Experiment gives Ni2Sc (Fd-3m) a formation enthalpy of -129 kJ/mol (give or take 0.024, by direct synthesis calorimetry). At the GGA-PBEsol level, cubic Laves phase Ni₂Sc shows a formation energy from the elements of -0.54 eV per atom.
At the LAK level, Au₃Y (space group Pmmn, #59) shows a formation energy from the elements of -0.71 eV per atom.